Calculated properties

With r2SCAN, we obtain for a neutral Ga vacancy (site 3 of 3) in Ga7Te10 (R32) (34-atom cell) a calculated maximum bandgap in the neighbourhood of the Fermi energy of 1.207 eV and a calculated gap between the highest occupied and lowest unoccupied levels of 0.000 eV.

With PBE+D3, we obtain for a neutral cadmium-on-magnesium antisite (site 2 of 3) in CdMg5O6 (C2/m) (36-atom host supercell) a calculated maximum bandgap in the neighbourhood of the Fermi energy of 2.510 eV and a calculated gap between the highest occupied and lowest unoccupied levels of 2.510 eV.

With PBEsol, we obtain for As substituting for S (next to 4 Cd) in Cd2ZnS3 (P3m1) (1 in 12) (remark: doubtful: the moment doesn't fit the electron count, so bands are partly filled on this k-mesh) a calculated maximum bandgap in the neighbourhood of the Fermi energy of 0.528 eV and a calculated gap between the highest occupied and lowest unoccupied levels of 0.000 eV.

With HSE06@PBE, we obtain for potassium-site cesium in ordered KMg0.5Zn0.5F3 (I4/mmm) (1 of 6 replaced) a calculated maximum bandgap in the neighbourhood of the Fermi energy of 7.771 eV and a calculated gap between the highest occupied and lowest unoccupied levels of 7.771 eV.

With PBEsol, we obtain for ordered CdSe0.5S0.5 (P-4m2) a calculated maximum bandgap in the neighbourhood of the Fermi energy of 0.647 eV and a calculated gap between the highest occupied and lowest unoccupied levels of 0.647 eV.

Calculations on neutral hydrogen in an interstitial position in ordered Mg0.5Zn0.5O (Amm2) (32-atom simulation cell, -0.5% equibiaxial strain parallel to (10-10)) with PBE yield a calculated maximum bandgap in the neighbourhood of the Fermi energy of 1.025 eV and a calculated gap between the highest occupied and lowest unoccupied levels of 0.000 eV. Experimentally, Mg0.5Zn0.5O (alloy) has a band gap of 4.5 eV (film).

Calculations on a neutral silicon-on-germanium antisite in ordered Ge1.5Si1.5N4 (R-3m) (28-atom host supercell) with BLYP yield a calculated maximum bandgap in the neighbourhood of the Fermi energy of 1.630 eV and a calculated gap between the highest occupied and lowest unoccupied levels of 1.630 eV.

With PBEsol, we obtain for titanium-site indium in rutile (titanium(IV) oxide) (+1.2% equibiaxial strain parallel to (001), In doping level 12.5%) a calculated maximum bandgap in the neighbourhood of the Fermi energy of 1.943 eV and a calculated gap between the highest occupied and lowest unoccupied levels of 0.000 eV. Experiment gives undoped TiO2 (rutile, P42/mnm) a band gap of 3.0 eV (direct).

With HSE06@PBE, we obtain for a neutral sulfur-on-zirconium antisite in ZrHf2S6 (P-3m1) (36-atom host supercell) a calculated maximum bandgap in the neighbourhood of the Fermi energy of 1.748 eV and a calculated gap between the highest occupied and lowest unoccupied levels of 1.748 eV.

Calculations on titanium-site scandium in TiSiN2O (P21) (25% Sc doping) with LDA yield a calculated maximum bandgap in the neighbourhood of the Fermi energy of 2.534 eV and a calculated gap between the highest occupied and lowest unoccupied levels of 0.000 eV.

Calculations on hafnium-site zirconium in a sheet of ordered Hf0.5Ti0.5Se2 (1 of 6 replaced) with r2SCAN yield a calculated maximum bandgap in the neighbourhood of the Fermi energy of 0.238 eV and a calculated gap between the highest occupied and lowest unoccupied levels of 0.238 eV.

With PBE, we obtain for ordered Ge0.25Si0.75O2 (C2) a calculated maximum bandgap in the neighbourhood of the Fermi energy of 4.656 eV and a calculated gap between the highest occupied and lowest unoccupied levels of 4.656 eV.

Calculations on a neutral magnesium self-interstitial in ordered MgS0.5Se0.5 (R-3m) (28-atom host supercell) with HSE06@PBE yield a calculated maximum bandgap in the neighbourhood of the Fermi energy of 2.492 eV.

Calculations on ordered AlP0.25As0.25Sb0.5 (P1) with WC yield a calculated maximum bandgap in the neighbourhood of the Fermi energy of 0.345 eV and a calculated gap between the highest occupied and lowest unoccupied levels of 0.345 eV.

With HSE06, we obtain for a neutral Sn vacancy (site 3 of 3) in Sn3S2Se4 (P3m1) (36-atom cell) a calculated maximum bandgap in the neighbourhood of the Fermi energy of 0.744 eV and a calculated gap between the highest occupied and lowest unoccupied levels of 0.744 eV.

Calculations on a neutral As vacancy in RbMg2AsSe (I-4m2) (under -1% of biaxial strain in the (001) plane (on the ordered crystal's own axes), 25-atom cell) with HSE06 yield a calculated maximum bandgap in the neighbourhood of the Fermi energy of 0.415 eV, a calculated gap between the highest occupied and lowest unoccupied levels of 0.090 eV, a net spin magnetic moment per cell of 1 Bohr magnetons and a maximum site-projected spin moment of 0.051 Bohr magnetons.

Calculations on ordered Cd0.5Zn1.5SnO4 (Imm2) with PBEsol yield a calculated maximum bandgap in the neighbourhood of the Fermi energy of 0.661 eV and a calculated gap between the highest occupied and lowest unoccupied levels of 0.661 eV.

Calculations on oxygen-site chlorine (site 1 of 2) in barium zirconium oxide (I4/mcm) (16.7% Cl doping) with LAK yield a calculated maximum bandgap in the neighbourhood of the Fermi energy of 3.295 eV and a calculated gap between the highest occupied and lowest unoccupied levels of 0.000 eV. When BaZrO3 (Pm-3m) is measured, the optical gap is 4.76 eV (assuming an indirect gap, at an unstated temperature, from a Tauc plot of transmission, on a single crystal).

Calculations on a neutral O vacancy (4-fold site) in HgZnO2 (P3m1) (36-atom cell) with PBE yield a calculated maximum bandgap in the neighbourhood of the Fermi energy of 0.460 eV and a calculated gap between the highest occupied and lowest unoccupied levels of 0.460 eV.

With LDA, we obtain for germanium-site antimony (4-fold site) in Ge2SiN4 (R3m) (1 of 8 replaced) a calculated maximum bandgap in the neighbourhood of the Fermi energy of 1.619 eV and a calculated gap between the highest occupied and lowest unoccupied levels of 0.000 eV.

With HSE06, we obtain for the neutral oxygen vacancy (site 1 of 4) in ordered Hf0.5Ti0.5O2 (Pc) (24-atom host supercell) a calculated maximum bandgap in the neighbourhood of the Fermi energy of 2.890 eV and a calculated gap between the highest occupied and lowest unoccupied levels of 1.601 eV. Experimentally, Hf0.5Ti0.5O2 (orthorhombic, Pbcn) has an optical gap of 3.42 eV (film, as deposited, indirect allowed transition, XPS Hf:Ti 0.48:0.52, optical absorption).

Calculations on Ta3VO10 (Amm2) with HSE06 yield a calculated maximum bandgap in the neighbourhood of the Fermi energy of 3.429 eV and a calculated gap between the highest occupied and lowest unoccupied levels of 3.429 eV.

With PBE, we obtain for C substituting for N (site 2 of 4) in Si2GeN4 (P21/m) (1 in 16) a calculated maximum bandgap in the neighbourhood of the Fermi energy of 2.282 eV and a calculated gap between the highest occupied and lowest unoccupied levels of 0.585 eV.

Calculations on neutral lithium in an interstitial position in BSbO4 (I-4) (24-atom host supercell) with PBEsol yield a calculated maximum bandgap in the neighbourhood of the Fermi energy of 1.591 eV and a calculated gap between the highest occupied and lowest unoccupied levels of 0.000 eV.